r2SCAN predicts that CaCd3Ge4P8 (space group P-4) has a cell volume per atom of 23.2 Å³/atom.
r²SCAN+rVV10 predicts that RbICl2 (space group R-3m) has a highest Γ-point phonon frequency without LO–TO splitting of 265 cm^-1, a frequency of the most intense Raman mode in the 120–400 cm⁻¹ range of 265 cm^-1, a dS/dΩ of the strongest Raman line within 120–400 cm⁻¹ of 732.3 10⁻⁹ per cm and steradian, a total Raman scattering efficiency in the 120–400 cm⁻¹ range (excluding LO modes) of 732.3 10⁻⁹ per cm and steradian and an integrated intensity of the strongest Raman peak between 120 and 400 cm⁻¹ relative to the whole spectrum of 34 %.
r²SCAN+rVV10, calibrated gives SnPO3F3 (space group P2/c) a ¹¹⁹Sn isomer shift of 0.14 mm/s.
derived from a calculation of effective masses (r²SCAN on HSE06's structure, without spin-orbit coupling) gives TlF (space group Pbcm) an average effective mass m* of the heavier carrier relative to that of the lighter carrier, calculated with r²SCAN of 6.54.
r2SCAN predicts that K2LiVO4 (space group C2/m) has a net spin moment of 0.00 Bohr magnetons per atom.
r²SCAN+rVV10 gives Hg7Sb2 (space group R-3) a cell volume per atom of 26.4 Å³/atom.
r²SCAN+rVV10 gives LiHg2AsI2 (space group I-42d) a ρ of 6.34 g/cm3, an E_compound − E_competing phases of 9 meV per atom and a cohesive energy of 2.07 eV per atom.
r2SCAN predicts that K2Ni3S4 (space group Fddd) has a cell volume per atom of 20.8 Å³/atom. Experiment gives it a volume of 20.80 Å³/atom (diffraction).
r²SCAN+rVV10 gives alpha-CsPbI3 (space group Pm-3m) a mh* along the heaviest direction of 0.15 m_0, an energy separation to the next band at the valence band maximum of 1.09 eV, a smallest vertical gap to the next band up among states near the conduction band edge of 0.00 eV, a smallest energy separation to the next band among states near the valence band maximum of 0.99 eV, an energy separation between the CBM and the opposite-spin conduction band edge of 0.00 eV and an absolute VBM offset between spin channels of 0.00 eV.
r2SCAN gives LiVO3 (space group R3c) a theoretical smallest direct band-gap energy Eg,dir of 2.99 eV. When LiVO3 (C2/c) is measured, the band gap is 3.1 eV (powder, 295 K, diffuse reflectance).
LDA gives YBi2O4Cl (space group P4/mmm) a net spin moment of 0.00 Bohr magnetons per atom.
vdW-DF-cx gives TlAuS (space group Cmcm) a formation energy from the elements of -0.20 eV per atom.